DFT results

We ran SevenNet-0 (machine-learned potential) on Zn5HgS4Se2 (P3m1) and found that its C44 is 19.58 GPa, its Voigt-Reuss-Hill Poisson ratio ν_VRH is 0.332, its longitudinal sound velocity vl (polycrystalline) is 4.236 km s⁻¹, its vt (polycrystal) is 2.124 km s⁻¹ and its Debye temperature from elastic constants is 251.5 K.
We ran DFT (r2SCAN) on monoclinic Ir4Co4Si3Ge (Pm) and found that its average volume per atom is 12.4 Å^3/atom.
We ran rVV10 on C6H10Se6 (C2) (at 6 GPa) and found that its hole effective mass mh* harmonically averaged over directions is 2.127 m0.
Measurements on unstrained Ta2Se (P4/nmm) find a band gap of 0 eV (a metal, no gap). We ran r²SCAN+D3(BJ) on tetragonal Ta2Se (tantalum selenide) (P4/nmm) (-3% biaxial strain in the (001) plane) and found that its theoretical band-gap energy is 0.00 eV.
We ran HSE06+D3 on triclinic CH3N3O2Se (P-1) (-0.8% biaxial strain in the (010) plane) and found that its cell parameter a is 5.762 Å, its unit cell dimension b is 6.083 Å, its c is 7.779 Å, its D_calc is 2.328 g cm⁻³, its mean distance to the closest neighbouring atom is 1.267 Å and its minimum distance from C to its nearest neighbors is 1.088 Å.
When trigonal Ni7Cu2 intermetallic (P-31m) (at 12 GPa) is calculated with DFT-PBEsol, the net magnetic moment μ is 0.38 μ_B/atom.
We ran DFT-PBEsol on monoclinic Hg4SSe2Te (C2) and found that its average volume per atom is 29.4 Å^3/atom.
When NbCoGe (Pnma) (on the lattice of MnCoGe) is calculated with DFT (r2SCAN), the mean distance to the closest neighbouring atom is 2.371 Å and the ⟨dNN⟩ (Nb site, 13-fold coordination) is 2.768 Å.
When hexagonal SrMn2Al9 intermetallic (P6/mmm) is calculated with DFT-PBE, the cell parameter a is 8.146 Å and the c is 3.836 Å.
When monoclinic ZrTa6C7 (zirconium tantalum carbide) (C2/m) is calculated with DFT-PBEsol, the average volume per atom is 11.2 Å^3/atom.
When InGa4AlP6 (Pmm2) (+1% uniaxial strain along [001]) is calculated with DFT-PBEsol (remark: doubtful), the average electron effective mass is 0.40 m0.
We ran TASK on orthorhombic Mn3Al2B2 (manganese aluminum boride) (Cmmm) (spins ferromagnetic) and found that its net magnetic moment μ is 1.13 μ_B/atom.
We ran DFT-PBEsol on trigonal PbCdS2 (lead cadmium sulfide) (P3m1) and found that its average volume per atom is 29.1 Å^3/atom.
We ran DFT-PBEsol on CePd2Al3In5 (Cm) and found that its theoretical band-gap energy is 0.00 eV.
We ran DFT-PBEsol on HfAg3 (P4/nmm) and found that its average volume per atom is 17.9 Å^3/atom.
We ran SevenNet-l3i5 (machine-learned potential) on monoclinic Ti2Cr2C3 (titanium chromium carbide) (C2/m) and found that its lowest ω_opt(Γ) (< 0 if imaginary) is 186.2 cm⁻¹.